{"formula": "FeAcNaH6", "sg": "No. 156", "xc": "DFT (PBEsol)", "mean atomic volume [Å³/atom]": 10}
{"formula": "RhPtNiGa", "sg": "F-43m", "case": "+1.5% biaxial strain in the (110) plane", "xc": "PET-OMat-S (machine-learned potential)", "mean atomic volume [Å³/atom]": 14}
{"formula": "SrCaIr2Al6", "sg": "Amm2", "xc": "r2SCAN meta-GGA", "mean atomic volume [Å³/atom]": 20}
{"formula": "ordered CdS0.2Te0.8", "sg": "No. 44", "xc": "DFT (PBEsol)", "mean atomic volume [Å³/atom]": 32}
{"formula": "Sc4SbTe4", "sg": "No. 12", "case": "uniaxial strain ∥ [001]: -1%", "xc": "HSE06 hybrid DFT", "mean atomic volume [Å³/atom]": 28}
{"formula": "CuAg", "sg": "No. 123", "case": "uniaxial strain ∥ [110]: -1.5%", "xc": "EAM (force field)", "mean atomic volume [Å³/atom]": 15}
{"formula": "Cu2MgCl4", "sg": "I-42m", "xc": "DFT (PBEsol)", "mean atomic volume [Å³/atom]": 21}
{"formula": "ThSi2-type yttrium disilicide", "xc": "r2SCAN meta-GGA", "mean atomic volume [Å³/atom]": 19, "experiment": "YSi2 (P6/mmm): volume 17.53 Å³/atom (diffraction)"}